First-principles data

At the HSE06@PBE level, CuAu-type GaInP₂ (+1.5% uniaxial strain along [110], other dimensions held) shows a theoretical smallest direct gap of 1.617 eV. When unstrained Ga0.5In0.5P (alloy, F-43m) is measured, the band gap is 1.9 eV (298 K, direct, disordered, lattice-matched to GaAs, spectroscopic ellipsometry).
According to DFT-LDA, AgTi (P4/nmm, tetragonal) has a volume of 16.0 A^3/atom. In experiments on AgTi (P4/mmm), the volume is 17.17 Å³/atom (diffraction).
According to PBE+D3, SnSi₄C₅ (R3m, rhombohedral) has a m_h* (harmonic average over directions) of 0.616 m_e.
According to PET-OMat-S (machine-learned potential), HfZrNbN3 (P21/m) has a volume of 11.6 A^3/atom.